Calculated properties

HSE06+D3(BJ) predicts that VMoNb2S8 [Pmm2, No. 25] has a computed band gap of 0.00 eV.
HSE06 hybrid DFT gives Zr [Fm-3m] a transverse speed of sound in a polycrystal of 2.535 km/s and an elastic Debye temperature of 294.8 K. When Zr (P63/mmc) is measured, the transverse speed of sound is 2.25 km/s (polycrystal, 293 K). When Zr (phase not stated) is measured, the Debye temperature is 295 K (4 K, calorimetric, heat capacity).
r2SCAN meta-GGA predicts that wurtzite InN (remark: without LO-TO splitting) has a highest zone-center phonon frequency of 573 cm⁻¹. When InN (F-43m) is measured, the highest zone-centre phonon is 457 cm⁻¹ (film, Raman scattering).
PET-MAD-S 1.6 (machine-learned potential) predicts that AlGa4InN6 [Pmm2, No. 25] has a lowest optical phonon at the zone centre (negative if imaginary) of 93.67 cm⁻¹.
r²SCAN-L predicts that Ti3NbCo2 [P4/mmm] has a density of states within about 0.2 eV of the Fermi level of 1.022 states/eV per atom.
DFT (PBEsol) predicts that Sc4ZrCd5 [P4/mmm] has a volume of 21.1 Å³ per atom.
SevenNet-l3i5 (machine-learned potential) gives Al4InP4N [Imm2, No. 44] a formation energy of -0.51 eV per atom.
r2SCAN meta-GGA gives HfCuGa [Pnma] (on the lattice of HfCuSi) a density of states within about 0.4 eV of the Fermi level of 0.494 states/eV per atom.